Calculations on neutral V_C in tetragonal ordered Cd0.5Zn0.5C2N2S2 (#82) (28-atom simulation cell) with HSE06@PBE (remark: doubtful) yield a calculated largest gap near EF of 2.186 eV.
Measurements on bulk GeO2 (rutile, P42/mnm) find a band gap of 4.6 eV (single crystal, spectroscopic ellipsometry). Calculations on the (100) surface of rutile GeO2 (P42/mnm) (8.9 Å film) with hybrid DFT (HSE06) yield a calculated energy band gap of 3.9 eV.
With SevenNet-l3i5 (machine-learned potential), we obtain for Zn_Li (site 2 of 2) in tetragonal Li3PSe4 (#121) (substituted fraction x = 1/12) an energy of substitution of 0.9 eV.
Calculations on rhombohedral C (10-11) (#148) (H-capped slab of thickness 13.4 Å) with DFT-PBEsol yield a centre-to-centre vertical distance between the film's highest and lowest atoms other than hydrogen of 12.52 Å and a minimum pair distance r_min (H atoms omitted) of 1.455 Å.
With rev-vdW-DF2, we obtain for an isolated sheet of tetragonal PbSnO2 (#129) (4 ML) a conduction band minimum below the vacuum level of 4.0 eV.
Calculations on P_Se (site 1 of 2) in alpha-AuSe (#12) (substituted fraction x = 1/12) with DFT (r2SCAN) yield an average DOS within approximately ±0.4 eV of the Fermi level of 0.197 states/eV per atom.
In the lab, KNbO3 (Amm2) shows a = 3.973 Å (orthorhombic perovskite, ceramic, 300 K, powder XRD, on the paper's own axes). With DFT (r2SCAN), we obtain for KNbO3 (Amm2) a lattice parameter a of 3.967 Å, a b-axis lattice constant of 5.714 Å and a lattice parameter c of 5.740 Å.
With r2SCAN+D3(BJ), we obtain for a (110) film of MgCd (about 8 Å thick) a calculated energy band gap of 0.0 eV.
Calculations on P substituting for Si in PbSiGe2 (Pmm2) (12.5% P) with DFT-PBE (remark: doubtful) yield an average DOS within approximately ±0.4 eV of the Fermi level of 0.151 states/eV per atom.
Calculations on a neutral Hf vacancy (3-fold site) in HfWN2 (P3) (36-atom cell, from the pure elements) with DFT-PBE yield an E_form of 4.8 eV.
Calculations on C15 Au2Na with DFT-PBEsol yield an average DOS within approximately ±0.4 eV of the Fermi level of 0.254 states/eV per atom.
With PET-OMat-S+D3(BJ) (machine-learned potential), we obtain for monoclinic ordered In0.6Ga0.2Al0.2P0.8As0.2 (#8) a heat of formation of -0.3 eV per atom.
With DFT (LDA), we obtain for neutral Y_In (site 1 of 2) in rhombohedral YSc2In2N5 (#160) (30 atoms per supercell, pure elements as reference) (remark: doubtful: it includes the strain energy of another functional's geometry) an E_form of -4.3 eV.
With DFT (LDA), we obtain for monoclinic InGa3Al2N6 (#8) a calculated energy band gap of 1.7 eV.
As measured, HfO2 (P21/c) has a = 5.117, b = 5.175, c = 5.291 Å (on the paper's own axes). Calculations on monoclinic HfO2 (P21/c) with DFT (r2SCAN) yield a lattice parameter a of 5.091 Å, a b-axis lattice constant of 5.160 Å and a lattice parameter c of 5.267 Å.
With DFT (LDA), we obtain for the (110) surface of B2 CoAl (Pm-3m) (12.0 Å film) a surface energy σ of 2.5 J/m^2.
Calculations on a neutral N vacancy (next to 3 Hf and 3 Ti) in Ti2HfCN2 (P3m1) (under +2.4% of biaxial strain in the (0001) plane, 24-atom cell) with DFT-PBEsol yield a mean radial displacement of the defect's first coordination shell (positive outward) of 0.071 Å and a greatest distance moved by any host atom of 0.105 Å.
With PBE+D3(BJ), we obtain for monoclinic ordered SnS1.5Se0.5 (#11) an average distance from Se to its 3 nearest neighbors of 2.701 Å.
With DFT-PBEsol, we obtain for NaCl-type SnAs (110) (d_slab = 6.1 Å) a surface energy σ of 0.7 J/m^2.
Calculations on a (110) film of FeN (about 9 Å thick, with Mn for the outermost Fe) with revPBE yield an average DOS within approximately ±0.2 eV of the Fermi level of 0.518 states/eV per atom.
Calculations on orthorhombic MgCd2Te3 (010) (#44) (d_slab = 6.9 Å) with PBE+D3 yield a VBM depth below vacuum of 5.5 eV.
With DFT (r2SCAN), we obtain for monoclinic LaLuSc2Al4O12 (#12) a me* of 1.28 m₀.
Calculations on Cd_Tl in tetragonal CsTlClBr (#99) (substituted fraction x = 1/8) with DFT (LDA) yield a calculated largest gap near EF of 1.173 eV and a calculated E_gap (HOMO-LUMO) of 0.000 eV.
Calculations on In3GaSb4 (P-43m) with DFT (r2SCAN) yield a heat of formation of -0.2 eV per atom.
With PBE+D3(BJ), we obtain for monoclinic Bi2SeS2 (#6) a heat of formation of -0.4 eV per atom.
With PBE+D3(BJ), we obtain for an isolated sheet of monoclinic ordered YBiSe1.5Te1.5 (#8) (1-layer-thick film) (remark: doubtful) a conduction band minimum below the vacuum level of 3.7 eV.
With HSE06@PBE, we obtain for monoclinic BaSeS (010) (#9) (d_slab = 4.9 Å) a VBM depth below vacuum of 5.9 eV.
Calculations on the (11-20) surface of GaAlP2 (R3m) (11.6 Å film) with DFT-PBEsol yield a surface energy σ of 0.9 J/m^2.
Calculations on neutral As_Ge in rhombohedral ZnGeAs2 (#160) (28 atoms per supercell, pure elements as reference) with DFT-PBEsol yield an E_form of 0.7 eV.
With vdW-DF, we obtain for an isolated sheet of trigonal VSe2 (#164) (1-layer-thick film) an average DOS within approximately ±0.2 eV of the Fermi level of 0.495 states/eV per atom, a degree of spin polarisation around EF of -14.34 % and a highest spin magnetic moment among all atomic sites of 0.633 μB.
Calculations on the (11-20) surface of CaAl2Si2 (P-3m1) (4.2 Å film) with MACE-MPA-0 (machine-learned potential) yield a surface energy σ of 0.9 J/m^2.
Calculations on α-TiO (010) (d_slab = 6.1 Å) with MACE-MPA-0 (machine-learned potential) yield a surface energy σ of 1.0 J/m^2.